formula; symmetry; method; volume [Å³ per atom]; observed
Sr₃LaNi₂O₈ (strontium lanthanum nickel oxide); Amm2, no. 38; r²SCAN+U; 13; -
RbRhTeO6; P312; r2SCAN; 17; -
Na₅AmTaP₄ (sodium americium tantalum phosphide); Cc, no. 9; r2SCAN; 24; -
Ba5Er2Al2ZrO13; P63/mmc; r2SCAN; 17; volume 16.42 Å³/atom (diffraction)
intermetallic IrAg₂Zn₈; Immm, no. 71; r2SCAN; 15; -
SrYTe₂ (strontium yttrium telluride); R3̄m, no. 166; r²SCAN+rVV10; 32; -
intermetallic Nb₃VMn₂; P4/mmm, no. 123; r2SCAN; 15; -
intermetallic RhZn₂; Pnma, no. 62; r2SCAN; 14; -